Calculated properties

EDIP (force field) predicts that 21R-SiC (+0.75% uniaxial strain along [0001]) has a volume of 10.4 Å³/atom. Experimentally, unstrained SiC (P3m1) has a volume of 10.33 Å³/atom (diffraction). DFT (r2SCAN) gives Zr$_3$CN$_2$ (Immm, no. 71) a lattice constant a of 3.275 Å, a lattice constant b of 4.622 Å, a lattice constant c of 9.842 Å, a density of 6.994 g/cm³, a mean distance to the nearest neighbour of 2.305 Å and a shortest distance from N to its first shell of neighbours of 2.310 Å. DFT-PBEsol predicts that PbZnSSe (Pmm2) has a volume of 24.9 Å³/atom. DFT-PBE predicts that ZnLiCsF$_4$ (P4/mmm, no. 123) (at 8 GPa) has a volume of 14.5 Å³/atom. GFN1-xTB (tight binding) gives w-BN (+1.5% biaxial strain in the (10-10) plane, other dimensions held) an energy relative to the unstrained cell of 8.376 meV/atom and a mean in-plane stress, positive in tension of 14.68 GPa. r2SCAN+D3(BJ) gives Mo$_4$Se$_3$S$_5$ (Cm, no. 8) (-2.4% biaxial strain in the (100) plane) a lattice constant a of 26.06 Å, a lattice constant b of 3.140 Å, a lattice constant c of 5.432 Å, a density of 5.955 g/cm³, a mean distance to the nearest neighbour of 2.413 Å and a shortest distance from Mo to its first shell of neighbours of 2.376 Å. DFT-PBEsol predicts that TiZrBa$_2$O$_6$ (P4/mmm, no. 123) (started as P4/mmm) (remark: doubtful: it includes the strain energy of another functional's geometry) has a formation energy of -3.29 eV/atom. HSE06@PBE gives SbOF (Pna2$_1$, no. 33) a theoretical smallest direct gap of 4.807 eV.